Gd(OH)₂Cl (space group P2₁/m); DFT-r2SCAN; largest atom-resolved magnetic moment: 6.89 μB; magnetization: 0.00 T; lowest energy among non-FM spin configurations, referenced to FM: -1 meV per magnetic atom
LaAuAs₂ (space group P4/nmm); DFT-PBE; ΔH_f: -0.8 eV atom⁻¹
LiLaSi2S6 (space group C2); DFT-r2SCAN; crystallographic density D_x: 2.80 g/cc; crystal binding energy relative to isolated atoms: 4.51 eV atom⁻¹
Cu2In2SiS6 (space group Cc); DFT-HSE06; calculated VBM–CBM gap: 1.8 eV
Ca₂EuB₆ (space group P6/mmm); DFT-r2SCAN; largest atom-resolved magnetic moment: 6.58 μB; magnetization: 0.73 T; abs((N_↑ − N_↓)/(N_↑ + N_↓)) at E_F: 43 %; lowest energy among non-FM spin configurations, referenced to FM: 26 meV per magnetic atom
ZnNiF₄ (space group Cmmm), start: HSE06; spin-polarised G₀W₀@HSE06 (with PBE+U's spin-orbit coupling added); HSE06+G0W0 band gap with spin-orbit coupling: 7.69 eV; CBM spin splitting (G0W0+SOC, HSE06 starting point): 0.00 eV; energy of the lowest unoccupied d state above the CBM (G0W0 on HSE06, with SOC): 1.46 eV
CdNi2F6 (space group P42/mnm); r²SCAN+U; crystallographic density D_x: 5.11 g/cc; E_hull (compound itself excluded from the hull): 31 meV/atom
LiScS₂ (space group I4₁/amd); DFT-r2SCAN; bulk modulus B: 65 GPa
Sr₂Au₉Cd₈ (space group R-3m); DFT-r2SCAN; cell volume per atom: 21 Å³ per atom
Hf3N3SeCl (space group R3m); r²SCAN+rVV10; ΔH_f: -2.0 eV atom⁻¹
ScZr₂CS₂ (space group P6₃mc); DFT-PBEsol; cell volume per atom: 16 Å³ per atom
BaHI (space group P4/nmm); DFT-r2SCAN; cell volume per atom: 29 Å³ per atom; vs measured: volume 28.73 Å³/atom (diffraction)